HfO2 [P42/nmc], (100) surface, 10.8 Å film by GGA-PBE (remark: doubtful: the cells may differ in a second way, such as a distortion that only some of them made, so their differences needn't come from the stated change) -> surface formation energy 1.0 J/m^2
TiMo [Cmmm] by GGA-PBE -> lattice constant a 3.174 Å, cell parameter along the b axis 4.664 Å, cell parameter along the c axis 4.309 Å, mass density 7.488 g/cc, average nearest-neighbor distance 2.676 Å, shortest nearest-neighbor distance 2.676 Å
rock-salt CTi, (001) surface plane, film thickness 13.0 Å by GGA-PBE -> DOS within ~0.2 eV of EF 0.146 states/eV per atom
Hf3O8Sn [C2/m, no. 12] by GGA-PBEsol -> E_form -3.1 eV per atom
lautite (AsCuS) [Pnma, no. 62], neutral As self-interstitial, 24 atoms per supercell by r²SCAN -> DOS within ~0.4 eV of EF 0.132 states/eV per atom
B2 CoFe [Pm-3m, no. 221] by GGA-PBEsol -> cell volume per atom 11 Å3/atom; vs experimental value: volume = 11.66 Å³/atom (diffraction)
A15 Mo3Os [Pm-3n, no. 223], neutral Mo vacancy, 32 atoms per supercell by r²SCAN -> DOS within ~0.4 eV of EF 0.899 states/eV per atom
ordered Na0.75Li0.25H [Pm-3m, no. 221] by GGA-PBE -> harmonic mean of the directional hole effective masses 1.035 m_0, Voigt–Reuss–Hill shear modulus 22.36 GPa, polycrystalline Young's modulus (Hill) 52.00 GPa, maximum zone-centre phonon frequency ω_max of the modelled cell 911.7 cm⁻¹
Te-I, (10-11) surface plane, film thickness 14.8 Å by GGA-PBEsol -> surface formation energy 0.4 J/m^2
BiPb [P4/mmm, no. 123], (110) surface plane, film thickness 7.5 Å by r²SCAN+SOC (remark: doubtful) -> DOS within ~0.2 eV of EF 0.551 states/eV per atom
ordered Sn0.5Si0.5 [P63mc, no. 186] by PET-OMAD-S (machine-learned potential) -> cell volume per atom 27 Å3/atom
rock-salt CsF [Fm-3m, no. 225] by DFT-LDA -> cell volume per atom 24 Å3/atom; vs experimental value: volume = 27.11 Å³/atom (diffraction)